Within HSE06+D3, ReB2-type RuB2 [P63/mmc] is found to have a cell volume per atom of 9 Å3/atom. In the lab, RuB2 (Pmmn) shows a volume of 8.97 Å³/atom (diffraction). Within r²SCAN, Pd4Au3In [I4/mmm, No. 139] is found to have a line resistivity at 8 nm linewidth and 300 K (square cross-section, r2SCAN) of 23.2 μΩ-cm.